| formula | space group | system | experimental value | theory | remark | result |
|---|---|---|---|---|---|---|
| TiRuO₃ | R3c, #161 | P = 5 GPa | - | DFT-r2SCAN | - | hole mass (harmonic mean over directions) 0.974 m_e |
| Hg₂Sb₂Te₅ | P3̄m1, #164 | - | - | rev-vdW-DF2 | doubtful | density of states within about 0.2 eV of the Fermi level 0.247 states/eV per atom |
| ordered Si₁.₅Ge₀.₅C | P3m1, #156 | P = 2 GPa | - | DFT-PBEsol | - | volume 12.7 Å³ per atom |
| 1T-SnSe2 | P-3m1 | - | band gap = 1.0 eV | HSEsol | - | calculated band gap 0.89 eV |
| NbTa | Pm-3m | - | - | DFT-PBE | - | volume 18.2 Å³ per atom |
| Al₅B₂P₇ | R3m, #160 | - | - | DFT-r2SCAN | - | mean electron mass 0.37 electron masses |
| FeTi₂S₂Se₂ | C2/m, #12 | P = 10 GPa | - | GFN1-xTB (tight binding) | doubtful: it relaxed to a cell whose proportions differ from the given one's by over 8% | volume 14.5 Å³ per atom |
| ordered Mg₀.₅Zn₀.₅O | Pmn2₁, #31 | +1% biaxial strain in (001), no Poisson relaxation | Mg0.5Zn0.5O (alloy, P63mc): band gap = 4.5 eV (film) | HSE06@PBE | - | calculated smallest direct gap 3.451 eV |
| Zn₄SnSeTe₄ | P4mm, #99 | - | - | rev-vdW-DF2 | doubtful | density of states within about 0.2 eV of the Fermi level 0.415 states/eV per atom |
| 2H-silver cobalt oxide | - | (0001)-plane biaxial strain: +1.5% | - | DFT-HSE06 | doubtful: the step to a band edge, which was taken from another method's bands, may not hold here | calculated smallest direct gap 3.024 eV |
| TiVMoSi6 | P2 | - | - | DFT-r2SCAN | - | energy of formation -0.47 eV per atom |
| ordered Cd₀.₂₅Zn₀.₇₅S | P3m1, #156 | - | Cd0.25Zn0.75S (alloy, P63mc): band gap = 3.2 eV (film, optical absorption) | DFT-HSE06 | - | calculated smallest direct gap 2.824 eV |